Crystal  Symmetry  Case  Theory  Result  experiment
Fe-Pd compound FePd₅  Cmmm  (100) face  r2SCAN meta-GGA  γ_surf 1.80 J/m^2  -
silver tin arsenide (AgSn₂As₃)  Cc  (001) face  r2SCAN+rVV10  γ_surf 0.67 J/m^2  -
Cs3AuO  P63/mmc  -  r2SCAN+rVV10  shear modulus μ 5 GPa; elastic modulus (E) 13 GPa  -
Ta-Ni-Al compound TaNi₄Al₃  R-3m  (01-18) face, no spin  r2SCAN meta-GGA  γ_surf 1.79 J/m^2  -
barium bismuth tantalum oxide (BaBi₂Ta₂O₉)  Fmm2  -  HSE06 hybrid DFT  volume per atom 14.4 Å³ per atom  BaBi2Ta2O9 (I4/mmm): volume 14.09 Å³/atom (diffraction)
In3TeSe3  C2/m  -  r2SCAN+rVV10  B0 37 GPa  -
FeNb2O6  Pbcn  -  r2SCAN+U  formation enthalpy -2.72 eV/atom  -
In-Al-Bi compound In₃AlBi₄  P-43m  -  r2SCAN+rVV10  formation enthalpy 0.06 eV/atom  -
Tb₂H₄Se  R-3m  -  PBEsol, with HSE06's band energies  absolute value of the Seebeck coefficient S at n = 10¹⁸ cm⁻³ (n-type, same model) 490 uV/K; m*_DOS (electrons, HSE06 bands) 1.85 m₀  -
thallium barium oxide (Tl₂Ba₃O₆)  I4/mmm  -  r2SCAN meta-GGA  density ρ 7.50 g cm⁻³; energy relative to the most stable decomposition products 7 meV/atom; cohesive energy 4.43 eV/atom  -
Mg-Pt-Ga compound Mg₂Pt₂Ga  C2/c  -  r2SCAN meta-GGA  density ρ 9.67 g cm⁻³; energy relative to the most stable decomposition products 31 meV/atom; cohesive energy 4.32 eV/atom; electronic DOS g(EF) 0.23 per eV per atom  -
Sr₄GeAs₄  P-43n  -  r2SCAN+rVV10  net magnetic moment μ 0.00 μ_B/atom  -